Calculated properties

| Crystal | Space group | System | Functional | Remark | Result | lab value |
|---|---|---|---|---|---|---|
| TiSeTe | - | sheet, on the lattice of HfSeTe | DFT (PBE) | doubtful | density of states within about 0.2 eV of the Fermi level 0.277 states/eV per atom | - |
| W₃Ta₂ | Fmmm | - | DFT (LDA) | - | density of states within about 0.2 eV of the Fermi level 0.581 states/eV per atom | - |
| AgInBi | Imm2 | uniaxial strain ε = +1% along [010] | DFT (PBEsol) | - | density of states within about 0.2 eV of the Fermi level 0.434 states/eV per atom; mean Fermi velocity 9.347 10⁵ m/s; uniaxial stress, positive in tension 0.321 GPa | - |
| CdNiTiTe₄ | - | 2D sheet, under an in-plane biaxial strain of +1% | WC | - | density of states within about 0.2 eV of the Fermi level 0.833 states/eV per atom; largest spin moment on one atom 0.000 μB | - |
| Co₅Pd₃ | C2/m | uniaxial strain ε = -4.5% along [010] | DFT (PBEsol) | - | density of states within about 0.2 eV of the Fermi level 1.031 states/eV per atom; spin polarisation near the Fermi level -72.61 %; largest spin moment on one atom 1.846 μB; uniaxial stress, positive in tension -16.35 GPa | - |
| barium cuprate (BaCuO₂) | Cmcm | - | PW91 | - | density of states within about 0.2 eV of the Fermi level 0.172 states/eV per atom | - |
| TiMoSe₂ | P3̄m1 | - | DFT (PBEsol) | - | density of states within about 0.2 eV of the Fermi level 0.757 states/eV per atom; mean Fermi velocity 3.582 10⁵ m/s | - |
| SnSeTe | P3̄m1 | cell parameters taken from MoSeTe | DFT (PBE) | - | density of states within about 0.2 eV of the Fermi level 0.586 states/eV per atom | - |
| HfMo₂WN₂ | P4mm | - | DFT (PBE) | - | density of states within about 0.2 eV of the Fermi level 0.375 states/eV per atom | - |
| full-Heusler LiPd₂Si | - | - | rSCAN | - | density of states within about 0.2 eV of the Fermi level 0.398 states/eV per atom; mean Fermi velocity 8.122 10⁵ m/s | - |
| SbGaAs2 | P3m1 | - | PBE+D3(BJ) | - | density of states within about 0.2 eV of the Fermi level 0.167 states/eV per atom; mean Fermi velocity 5.615 10⁵ m/s | - |
| CaMnBi₂ | P4/nmm | - | DFT (PBE) | not the ground state | density of states within about 0.2 eV of the Fermi level 0.650 states/eV per atom; spin polarisation near the Fermi level -14.36 %; largest spin moment on one atom 3.548 μB | ordered moment = 3.68 μB (single crystal, for Mn, 50 K, single-crystal neutron diffraction) |
| HfNi₂Si₂ | I4/mmm | (001)-plane biaxial strain: -1% | DFT (PBE) | - | density of states within about 0.2 eV of the Fermi level 0.556 states/eV per atom | - |
| δ′-LiAl3 | Pm-3m | - | PBE+D3 | - | density of states within about 0.2 eV of the Fermi level 0.309 states/eV per atom; mean Fermi velocity 12.02 10⁵ m/s | - |
| ordered GaSb₀.₅As₁.₅ | Imm2 | cell parameters taken from Ga₂AlAs₃ | DFT (PBE) | - | density of states within about 0.2 eV of the Fermi level 0.365 states/eV per atom | - |
| ordered VSe₀.₅S₀.₅ | P6̄m2 | - | SCAN | not the ground state | density of states within about 0.2 eV of the Fermi level 0.465 states/eV per atom; mean Fermi velocity 3.176 10⁵ m/s; spin polarisation near the Fermi level 13.15 %; largest spin moment on one atom 2.196 μB | - |